Computed values

filled skutterudite LaRu₄P₁₂ by PBE+D3 => shear modulus (isotropic average) 105 GPa, effective isotropic Young modulus Y 263 GPa, Poisson coefficient ν in the isotropic approximation 0.253, second-order elastic constant C11 313 GPa, second-order elastic constant C12 109 GPa, second-order elastic constant C13 109 GPa
tetragonal scheelite BiVO₄ in No. 88 by r2SCAN => formation energy from the elements -2.12 eV atom⁻¹
ZnCr₂Se₄ in No. 227 by r2SCAN+D3 (remark: D3 may have made this false) => formation energy from the elements -0.90 eV atom⁻¹
Rb₃Ta₂AsS₁₁ in No. 9 by PBE+D3 => V/N 25.6 Å3/atom [experiment: volume 25.67 Å³/atom (100 K, diffraction)]
RhGa3 in P42/mnm by r2SCAN => V/N 17.3 Å3/atom [experiment: RhGa3 (Cmc21): volume 15.56 Å³/atom (diffraction)]
zinc-blende AlP in F-43m by LDA => V/N 20.1 Å3/atom
Co₃Al₂Si₃O₁₂ in No. 230 by PBE+D3 (remark: D3 may have made this false; in its own antiferromagnetic order) => magnetization M 0.00 Bohr magnetons per atom
orthorhombic Ba₂SiO₄ in No. 62, using the r²SCAN-relaxed structure by HISS => calculated Eg 7.23 eV
La₄Ni₃O₁₀ in No. 64 by r2SCAN+U => calculated Eg 0.00 eV
MnB₄ in No. 14 by vdW-DF3-opt2 => formation energy from the elements -0.31 eV atom⁻¹
Ca2Fe2O5 in Pnma by PBEsol => B0 130 GPa
beta-tungsten oxide (W₁₀O₂₉) by r2SCAN+D4 => W spin magnetic moment ms 0.00 μ_B
Pt in No. 225 by HSE06+D3 => V/N 14.6 Å3/atom [experiment: volume 15.08 Å³/atom (diffraction)]
ErFeO₃ orthoferrite by HSE06+D3 => formation energy from the elements -2.86 eV atom⁻¹ [experiment: formation enthalpy -1400 kJ/mol, or -2.903 eV/atom (298.15 K, solid-state electrochemical cells and DSC)]
scheelite-type CaMoO4 in I41/a by rev-vdW-DF2 => B0 81 GPa [experiment: bulk modulus 81.5 GPa (scheelite, 298 K, isothermal, K' fixed at 4, high-pressure X-ray diffraction)]
CsCl-type TiCo by revPBE+D3 => formation energy from the elements -0.44 eV atom⁻¹ [experiment: formation enthalpy -82.6 kJ/mol (298 K, direct synthesis calorimetry)]